DFT results

When CuAu-ordered AgInSe2 (P-4m2) (+1.5% biaxial strain in the (110) plane) is calculated with MACE-MPA-0+D3(BJ) (machine-learned potential) (remark: without LO-TO splitting), the highest optical phonon frequency at Γ is 199 cm⁻¹. Measurements on unstrained AgInSe2 (I-42d) find a highest zone-centre phonon of 219 cm⁻¹ (single crystal, polarised far-infrared reflectivity at room temperature). When fluorite-type platinum dialuminide (Fm-3m, no. 225) is calculated with TPSS, the density of states within about 0.2 eV of the Fermi energy is 0.390 states/eV per atom and the average Fermi velocity is 10.03 10⁵ m/s. When CuAu-ordered Ga2AsSb (P-4m2, no. 115) is calculated with DFT-LDA, the cell volume per atom is 25.0 Å³/atom. When hexagonal NaCuAs (P6_3/mmc, no. 194) is calculated with DFT (PBE), the cell volume per atom is 21.0 Å³/atom. We ran DFT-LDA on rutile MgF2 (P42/mnm) (+1.5% biaxial strain in the (001) plane) and found that its cell volume per atom is 10.6 Å³/atom. In the lab, unstrained MgF2 (P42/mnm) shows a volume of 10.88 Å³/atom (diffraction). We ran DFT (PBEsol) on a freestanding sheet of VSnSe4 (-1% uniaxial strain along a shortest lattice vector) and found that its WF is 5.39 eV. When NbP (I41md) is calculated with RPBE (remark: without LO-TO splitting), the highest optical phonon frequency at Γ is 379 cm⁻¹. Experiment gives NbP (I41md) a highest zone-centre phonon of 389.2 cm⁻¹ (non-centrosymmetric body-centred tetragonal (NbAs type), single crystal, 300 K, polarized micro-Raman). When monoclinic Fe4PtNi3 (C2/m, no. 12) (-1% biaxial strain in the (001) plane) is calculated with EAM (force field), the cell volume per atom is 11.3 Å³/atom.